According to Stillinger-Weber (force field), CdZnSeTe in P3m1 (-0.5% biaxial strain parallel to (0001)) has a frequency of the lowest Γ-point optical mode (negative values denote imaginary frequencies) of 69.08 cm⁻¹.

At the PBE level, Sr2NiMoO6 in I4/m (remark: not the ground state) shows a mean atomic volume of 12.4 Å³/atom. Experimentally, it has a volume of 12.16 Å³/atom (diffraction).

According to PBE, Fe₇Co₅Ni₂ in Cmmm (+6.75% [100]/[001] shear strain) has a computed VBM–CBM gap of 0.00 eV.

According to PBE, GaAlAsSb in R3m has a ΔH_f of -0.24 eV/atom.

According to HSE06, ZnSiN₂ in P3m1 (under uniaxial strain of +2% in the [0001] direction) has a computed VBM–CBM gap of 1.77 eV.

According to PET-OMAD-S (machine-learned potential), GeSi₂ in I4̄m2 (under uniaxial strain of -1% in the [001] direction) has a frequency of the lowest Γ-point optical mode (negative values denote imaginary frequencies) of 93.98 cm⁻¹.

At the HSE06@PBE level, LaYO₃ in P3m1 shows a computed E_g^dir of 6.256 eV.

According to PBE+D3(BJ), Sn3S2Se4 in P3m1 (+1.5% uniaxial strain along [1-100]) has a harmonic mean of the directional hole effective masses of 0.644 mₑ, a strain energy per atom of 1.599 meV/atom and a uniaxial normal stress (compression negative) of 1.396 GPa.

At the PBE+D3(BJ) level, ordered BeTe₀.₂₅S₁.₇₅ in F4̄3m shows a ΔH_f of -0.50 eV/atom.

According to PBE, ordered Hf₀.₂₅Ti₀.₇₅Si in Pm has a minimum first-shell coordination distance d_min of Si of 2.412 Å and a distance from silicon to the furthest atom in its first coordination sphere of 2.856 Å.

According to rigid-ion Morse (force field), ordered Sn₀.₂₅Si₀.₇₅O₂ in Immm (-3% biaxial strain parallel to (010)) has a strain energy per atom of 28.18 meV/atom and a direction-averaged in-plane stress σ_ip (positive for tension) of -17.01 GPa.

At the LDA level, CsRbMg₂Br₆ in P6̄m2 shows a CBM effective mass of 0.28 mₑ.

At the GW (G0W0 from PBE) level, ordered Ga₀.₅Al₁.₅O₃ in R3̄ shows a computed E_g^dir of 7.393 eV. In the lab, Ga0.5Al1.5O3 (alloy, R-3c) shows a band gap of 7.88 eV (film, XPS energy-loss onset).

According to HSE06, S in P3₂21 has a computed VBM–CBM gap of 2.93 eV. Experiment gives S (Fddd) a band gap of 2.6 eV (300 K).

According to PBE, a sheet of GeSb2SeTe3 has a computed E_g^dir of 0.511 eV.

At the MACE-MPA-0 (machine-learned potential) level, half-Heusler ScPtSb in F4̄3m shows a mean atomic volume of 21.6 Å³/atom.

At the LDA level, CrPdOSe in Pm (+3% axial strain along [100] at fixed cross-section) shows an electronic DOS in a window of about ±0.4 eV centered on the Fermi energy of 0.677 states/eV per atom, a largest local spin magnetic moment μ_spin of 2.056 μB, a strain energy per atom of 5.404 meV/atom and a uniaxial normal stress (compression negative) of 4.312 GPa.

According to PET-OMAD-S (machine-learned potential), HgZnSeTe in Pmm2 (remark: without LO-TO splitting) has a top zone-centre optical mode of 186 cm⁻¹.

At the r2SCAN level, SnSi₂ in I4̄m2 shows a computed VBM–CBM gap of 0.43 eV.

At the SevenNet-l3i5 (machine-learned potential) level, Pt2Ru3 in I4/mmm (+1.6% biaxial strain in the (001) plane) shows a strain energy per atom of 5.872 meV/atom and a direction-averaged in-plane stress σ_ip (positive for tension) of 3.805 GPa.

According to PBE, rock salt TiN in Fm3̄m (-1.5% biaxial strain parallel to (001)) has a frequency of the lowest Γ-point optical mode (negative values denote imaginary frequencies) of 491.5 cm⁻¹.

At the r²SCAN+rVV10 level, MnNbBr6 in P-31m shows a magnetization M of 0.50 Bohr magnetons per atom.

According to PBEsol, InGa3AlN5 in Imm2 (remark: doubtful: it includes the strain energy of another functional's geometry) has a ΔH_f of -0.64 eV/atom.

According to SevenNet-l3i5 (machine-learned potential), ordered Mg₀.₆Zn₀.₄O in R3̄m has a mean atomic volume of 9.9 Å³/atom.